Computed values

Calculations on W$_3$Cu (space group Immm) with PBEsol+DMFT yield a largest lasting moment of a d shell in the paramagnet of 0.002 μB, a largest instantaneous moment of a d shell of 0.499 μB and a mass enhancement of the quasiparticles of 1.003. Calculations on PdBaS$_2$O (space group Cmcm) with PBEsol (remark: without LO-TO splitting) yield a highest zone-center phonon of 522 cm-1. With WC, we obtain for Sc4ZrN5 (space group I4/m) (on the lattice of Y4ZrN5) a density of states within about 0.2 eV of the Fermi level of 0.183 states/eV per atom. Calculations on Hf$_3$Si$_3$N$_8$ (space group C2) with r2SCAN yield a volume of 11.6 Å³/atom. Calculations on CrCoSb (space group Pnma) with r2SCAN yield a magnetic moment of 0.45 μB/atom. With TM, we obtain for CaNi2As2 (space group P4/nmm) (-3% biaxial strain in the (001) plane) (remark: doubtful: the k-mesh, or the interpolation on it, may be too coarse) a density of states within about 0.2 eV of the Fermi level of 0.586 states/eV per atom. Calculations on Cu2CdSiTe4 (space group C2) with B3PW91 yield a calculated band gap of 1.73 eV. Calculations on Zn2HfSe4 (space group I-42m) with LDA (remark: doubtful: it includes the strain energy of another functional's geometry) yield a formation energy of -0.73 eV/atom. Calculations on CoInAl2 (space group Cmcm) with r2SCAN yield a formation energy of -0.16 eV/atom. With rVV10, we obtain for C$_5$H$_3$At$_2$N (space group Fmm2) a lowest optical phonon at the zone centre (negative if imaginary) of 27.60 cm⁻¹. Calculations on FeMnRb$_2$C$_6$N$_6$ (space group Fm$\bar{3}$m) with r2SCAN yield an elastic constant C11 of 109.9 GPa, an elastic constant C12 of 26.97 GPa, an elastic constant C44 of -6.22 GPa and a largest spin moment on one atom of 4.372 μB. Calculations on ScGeIO$_6$ (space group P312) (in the unit cell of ScPbIO$_6$) with M05 yield a calculated smallest direct gap of 4.451 eV and a median energy of the optical transitions of 9.366 eV. In experiments on C14H14N4O6 (P-1) at ambient pressure, the volume is 8.87 Å³/atom (100 K, diffraction). Calculations on C$_{14}$H$_{14}$N$_4$O$_6$ (space group P$\bar{1}$) (P = 3 GPa) with r2SCAN+D3(BJ) yield a volume of 7.8 Å³/atom. With PBEsol+D3(BJ), we obtain for AlGa$_3$PAs$_3$ (space group Pmm2) (-1.5% strain applied along the [100] axis) an energy relative to the unstrained cell of 1.856 meV/atom and a uniaxial stress, positive in tension of -1.819 GPa. Calculations on BiHgBaK (space group F$\bar{4}$3m) with optB88-vdW yield a volume of 38.0 Å³/atom. With r2SCAN, we obtain for CdAg$_2$SiSe$_2$Te$_2$ (space group Pm) a volume of 28.5 Å³/atom.